DFT results

hexagonal CsTlO2 [P6_3/mmc] / r2SCAN meta-GGA / enthalpy of formation -1.03 eV atom⁻¹
elpasolite K2NaAlF6 / G0W0 with the Bethe-Salpeter equation (from r2SCAN) / calculated G0W0+BSE optical gap 10.79 eV / lowest direct excitonic transition energy from G₀W₀ and the Bethe–Salpeter equation 10.79 eV / calculated electron–hole binding energy counted in the optical gap E_opt 1.59 eV
tetragonal GaZrTe [P4/nmm] / r2SCAN meta-GGA / enthalpy of formation -0.77 eV atom⁻¹
M-type LuTaO4 [C2/c] / r2SCAN meta-GGA / ρ 9.77 g/cc / ΔE vs. competing phases -59 meV/atom / cohesive energy Ec 7.42 eV atom⁻¹ [observed: LuTaO4 (phase not stated): density 9.75 g/cm³]
monoclinic FeNbI6 [C2] / r2SCAN+U+rVV10 / ρ 5.23 g/cc
monoclinic Sc2ZrAs2Se2 [C2/m] / r2SCAN+rVV10 / enthalpy of formation -1.55 eV atom⁻¹
CsZnF3 [R-3m] / DFT (PBE) / ρ 4.83 g/cc / ΔE vs. competing phases -3 meV/atom / cohesive energy Ec 3.57 eV atom⁻¹
orthorhombic Mg2HgF6 [Pmn2_1] / HSE06 hybrid DFT / calculated band-gap energy 3.87 eV
monoclinic KW(PO4)2 [C2/m] / r2SCAN meta-GGA / net magnetic moment μ 0.08 μ_B/atom
rhombohedral Ba3Pb4Te7 [R3] / r2SCAN+rVV10 / enthalpy of formation -1.16 eV atom⁻¹
monoclinic CaCrF5 [C2/c] / r2SCAN+U+rVV10 / atomic volume 14.0 Å3/atom [observed: volume 14.11 Å³/atom (diffraction)]
tetragonal SrMnSbAs [I4/mmm] / r2SCAN meta-GGA / atomic volume 25.7 Å3/atom
hexagonal Ni3Zn [P6_3/mmc] / r2SCAN meta-GGA / enthalpy of formation -0.10 eV atom⁻¹
Mg5TeO6(TeO3)2 [R3] / r2SCAN+rVV10 / ρ 4.61 g/cc / ΔE vs. competing phases 33 meV/atom / cohesive energy Ec 4.68 eV atom⁻¹
Rb2ZnFe2S4 [P42/nnm] / r2SCAN meta-GGA / ρ 3.73 g/cc / ΔE vs. competing phases 79 meV/atom / cohesive energy Ec 3.62 eV atom⁻¹
tetragonal Ta2Si [I4/mcm] / DFT (PBE) / atomic volume 16.2 Å3/atom
monoclinic Sr2GeS4 [P2_1/m] / r2SCAN meta-GGA / enthalpy of formation -1.64 eV atom⁻¹
monoclinic Mn11O16 [P2] / r2SCAN+U / ρ 4.67 g/cc
rhombohedral CoFe2CrO6 [R3], transition: Curie / r2SCAN+U fit to orders / Weiss constant from a fit to ordered spin states -318 K
monoclinic Ag2AuSbTe3 [Cc] / r2SCAN+rVV10 / compression modulus 36 GPa
hexagonal ordered Li3Sb0.4As0.6 [P6_3/mmc] / r2SCANh / atomic volume 17.4 Å3/atom
hexagonal LuV2B6 [P6/mmm] / r2SCAN meta-GGA / ρ 7.23 g/cc / cohesive energy Ec 6.43 eV atom⁻¹ / density of states at the Fermi level 0.26 per eV per atom
orthorhombic SrCaGe [Pnma] / DFT (PBE) / enthalpy of formation -0.62 eV atom⁻¹
O1-NiO2 / r2SCAN+U / ρ 4.89 g/cc